Simulation summary

Calculations on InAu₂Bi [Pmmn] with HSE06 yield a formation energy per atom of -0.14 eV per atom. Calculations on Nb₂C [P3̄m1] (+2.4% (101̄0) biaxial strain, out-of-plane dimension fixed) with SevenNet-0 (machine-learned potential) yield a total energy per atom referenced to zero strain of 22.84 meV per atom and an average in-plane stress (tensile positive) of 9.922 GPa. With GFN1-xTB (tight binding), we obtain for In₃Ga₄P₆As [R3m] (+3% (0001) biaxial strain) a total energy per atom referenced to zero strain of 16.84 meV per atom and an average in-plane stress (tensile positive) of 3.624 GPa. With PBEsol, we obtain for MoVS₄ [P6̄m2] a net spin moment of 0.13 μ_B/atom. With LDA, we obtain for Zr₃SSe₃Te₂ [P3m1] (remark: doubtful: it includes the strain energy of another functional's geometry) a formation energy per atom of -1.23 eV per atom. With TM, we obtain for LiNaSO₄ [I4̄] an electron band mass of 0.60 m₀. With HSE12s, we obtain for MgZn₅Te₆ [P3̄1m] a calculated band gap E_g of 0.00 eV. Calculations on Ag₂ZnSiO₄ [Pc] (-3% (001) biaxial strain) with PET-MAD-S 1.6 (machine-learned potential) (remark: without LO-TO splitting) yield a highest-frequency Γ mode without LO–TO splitting of 920 cm⁻¹. Calculations on MgZnSi₂SbP₃ [P1] with r2SCAN yield a formation energy per atom of -0.31 eV per atom. Calculations on Pb₂Zn₂Se₃Te [C2] with PBEsol (remark: without LO-TO splitting) yield a highest-frequency Γ mode without LO–TO splitting of 215 cm⁻¹. With HISS+SOC, we obtain for SnMoSe₄ [Cm] a density of states within about 0.2 eV of the Fermi energy of 0.309 states/eV per atom. Experiment gives LaNi2Si (R-3m) a volume of 17.63 Å³/atom (293 K, diffraction). Calculations on LaNi₂Si [R3̄m] with rVV10 yield an average volume per atom of 17.9 Å³ per atom. With rVV10, we obtain for ordered PtSe₁.₂Te₀.₈ [P3m1] (under an applied pressure of 2 GPa) a density of states within about 0.4 eV of the Fermi energy of 0.357 states/eV per atom. With r2SCAN+D4, we obtain for KAlSiO₄ [I4̄] a calculated minimum direct band gap of 5.399 eV. Calculations on CuAu2Zn [I-4m2] with PBEsol yield a direction-averaged ρλ of 8.536 10⁻¹⁶ Ω m², a product of resistivity and electron mean free path in the ab plane of 9.248 10⁻¹⁶ Ω m², a c-axis resistivity scaling figure of merit (ρ_0λ) of 7.398 10⁻¹⁶ Ω m² and a Voigt-Reuss-Hill Poisson ratio ν_VRH of 0.450. Calculations on Cs₃RbK₂Au₃Cl₃ [Cm] with HSE06 (remark: doubtful: it includes the strain energy of another functional's geometry) yield a mixing energy relative to CsRbAuCl and CsKAuCl in the R3m structure of 0.950 meV per atom.